First-principles data

According to HSE06+D3(BJ), CuAlS2 (Pm) (at 0.5 GPa) (remark: without LO-TO splitting) has an ω_max(Γ) of 439 cm-1. In the lab, CuAlS2 (I-42d) at ambient pressure shows a highest zone-centre phonon of 446 cm⁻¹ (single crystal, 300 K, Raman scattering). At the SCAN level, RaAuSF (P4/nmm) shows an atomic volume of 22 Å3/atom. According to HSE06+BSE, CaO2 (C2/c) (+1% uniaxial strain along [010]) has a binding energy E_bind of the lowest momentum-direct exciton of 1.989 eV and a RI at 589 nm (incl. excitons) of 1.862. In experiments on unstrained CaO2 (tetragonal, I4/mmm), the refractive index is 1.895 (at 589 nm). At the GGA-PBEsol level, Cs2Zn3Zr2S8 (P-1, #2) shows a bulk modulus B of 28 GPa.